{"compound": "MgZnCdHgSe4", "space_group": "I-4", "method": "GW (G₀W₀@r2SCAN)", "calculated Eg [eV]": 1.83}
{"compound": "ZnSnO3", "space_group": "Amm2", "method": "GW (G₀W₀@r2SCAN)", "calculated Eg [eV]": 2.48, "experiment": "ZnSnO3 (phase not stated): band gap 3.5 eV (1e+20 carriers per cm³)"}
{"compound": "AsVO4", "space_group": "I4_1/amd", "method": "HSE06", "calculated Eg [eV]": 2.49}
{"compound": "zinc silicon nitride", "space_group": "R3m", "method": "PBEsol+D3(BJ)", "calculated Eg [eV]": 0.78}
{"compound": "PbZnSSe", "space_group": "P3m1", "method": "HSE06", "calculated Eg [eV]": 2.03}
{"compound": "barium disulfide", "space_group": "Immm", "method": "HSE06", "calculated Eg [eV]": 2.09, "experiment": "BaS2 (C2/c): band gap 2.72 eV (nanostructure, diffuse reflectance)"}
{"compound": "Sn2GeSi", "space_group": "P-4m2", "system": "biaxially strained by -1.5% in the (001) plane, cell otherwise fixed", "method": "revTPSS", "remark": "doubtful: the gap is so narrow that the bands may be crossed or inverted", "calculated Eg [eV]": 0.09}
{"compound": "Ba2PoTe", "space_group": "P4/mmm", "method": "PBEsol0", "calculated Eg [eV]": 2.70}
{"compound": "SrMgPdGe2", "space_group": "I-4m2", "method": "SCAN", "calculated Eg [eV]": 0.00}
{"compound": "HfZr2S2Se4", "space_group": "P3m1", "system": "at p = 6 GPa", "method": "HSE06+D3(BJ)", "calculated Eg [eV]": 0.23}
{"compound": "Al3P2As", "space_group": "P3m1", "system": "+1.5% uniaxial deformation along [1-100], cell otherwise fixed", "method": "HSE06", "calculated Eg [eV]": 2.03}
{"compound": "Sr2CaInN", "space_group": "P4/mmm", "method": "HSE12s", "calculated Eg [eV]": 0.00}
{"compound": "Ag2P2O7", "space_group": "C2/m", "system": "shear strain of +3.38% between the [001] and [010] directions", "method": "HSE06", "calculated Eg [eV]": 0.52}
{"compound": "RbK3Zn2As2H2", "space_group": "Pm", "system": "uniaxial strain ∥ [001]: -3.6%", "method": "GW (G₀W₀@PBEsol)", "calculated Eg [eV]": 2.45}
{"compound": "TaNbP2", "space_group": "Pmm2", "system": "under biaxial strain of -1.5% in the (010) plane", "method": "r2SCAN+rVV10+SOC", "calculated Eg [eV]": 0.00}
{"compound": "Mg2Sc6C", "space_group": "Fm-3m", "method": "LDA", "calculated Eg [eV]": 0.00}